Calculated properties

[r2SCAN+rVV10] monoclinic MnSb2S4 in C2/m: density = 4.31 g/cm3, E_hull (compound itself excluded from the hull) = 2 meV atom⁻¹, cohesive energy = 3.59 eV per atom; vs observed: MnSb2S4 (Pnma): density 4.512 g/cm³ (single crystal, 295 K, X-ray density, single-crystal X-ray diffraction)
[r²SCAN] TlLuO2 in R-3m: theoretical band gap = 1.31 eV
[r2SCAN, from the Fermi surface] Li2CuGe in F-43m: average plasma frequency ω_p = 7.00 eV
[r²SCAN] AlTi3N2 in P63/mmc: mean imaginary relative permittivity ε″ due to interband transitions in the 800–2500 nm range = 40.0, mean absorption cross section per unit volume of a small sphere in water at wavelengths from 700 to 1350 nm = 3.5 μm² per μm³, mean absorption cross section per unit volume of a small sphere in water at wavelengths from 400 to 700 nm = 17.2 μm² per μm³
[r2SCAN+U] LiAgCu2O4 in C2/m: bulk modulus B_0 = 78 GPa
[r2SCAN+rVV10] LiBeP in P63mc: volume per atom = 12.4 Å³/atom; vs observed: LiBeP (P4/nmm): volume 13.15 Å³/atom (diffraction)
[r²SCAN] RaPo in Fm-3m, temperature: 300: lattice thermal conductivity κ_L in the c direction at 300 K from the phonon BTE with the r2SCAN functional = 5.05 W/mK
[r²SCAN] cadmium peroxide (CdO2) in P42/mnm: total magnetic moment per atom = 0.00 Bohr magnetons per atom
[HSE06 with spin-orbit coupling where it matters] Ca3PbS4 in I4/mmm, carriers: both: m_e* = 0.18 m_e
[r²SCAN] La14Ti12O45(001) surface in P1: surface energy per unit area = 0.95 J/m²
[r2SCAN+rVV10] CuHgCdInS4 in I-4: total magnetic moment per atom = 0.00 Bohr magnetons per atom
[r2SCAN+U] Ni9O14 in P-1 (remark: without scattering by spins): phonon thermal conductivity κ_ph in the direction where it is highest, from the Boltzmann equation with r2SCAN+U at 300 K = 23.28 W/mK, r2SCAN+U BTE mean phonon thermal conductivity at 300 K neglecting phonon-isotope scattering = 17.89 W/mK
[rev-vdW-DF2] CaWON2 in P32: density = 7.33 g/cm3, E_hull (compound itself excluded from the hull) = 8 meV atom⁻¹
[HSE] Tl4CdNb2O8 in P-1: volume per atom = 22.0 Å³/atom
[r2SCAN+U] Na2PbNiO4 in P2/c: bulk modulus B_0 = 105 GPa
[r2SCAN+rVV10] Ta4GeC3(10-10) surface in P63/mmc: surface energy per unit area = 2.47 J/m²
[r²SCAN] Li2LuYFe2H12 in F-43m: volume per atom = 7.8 Å³/atom
[r2SCAN+rVV10] TlCuSe4 in P212121: theoretical band gap = 0.77 eV
[r²SCAN] CsBa7Ta4Nb4O24 in P4mm: bulk modulus B_0 = 187 GPa
[r²SCAN] Zr3Nb2WC6 in C2/m (remark: with spin-orbit coupling): E_hull (compound itself excluded from the hull) = 42 meV atom⁻¹
[r²SCAN] LiLu2AgMg8S12 in C2, temperature: 450: highest principal lattice thermal conductivity (LTC) at 450 K from an r2SCAN phonon BTE calculation = 1.15 W/mK, κ_L (avg., isotopically pure, 450 K, r2SCAN-BTE) = 1.13 W/mK, relative weight of four-phonon processes in the scattering of heat-conducting phonons at 450 K (r2SCAN Boltzmann transport) = 17.0 %, phonon MFP at 50% of cumulative κ_L at 450 K from the Boltzmann transport equation with r2SCAN = 10.2 nm, BTE-calculated LTC along the a axis at 450 K using r2SCAN = 1.15 W/mK, lattice thermal cond. κ_latt ∥ b (T = 450 K, r2SCAN, Boltzmann eq.) = 1.15 W/mK
[r2SCAN, with independent particles] WRe2C2 in P63/mmc: k_film(365 nm) = 2.79, 365 nm refractive index (RI) of the film = 4.32
[r2SCAN+U] magnesium molybdate (MgMoO4) in I4132, temperature: 500: 4-phonon to total scattering rate ratio τ_4ph⁻¹/τ_tot⁻¹ for heat-carrying modes (phonon BTE, r2SCAN+U, 500 K) = 9.8 %
[r²SCAN] K2HgSn in Cmcm: modulus of rigidity = 8 GPa, Young's modulus (Y) = 21 GPa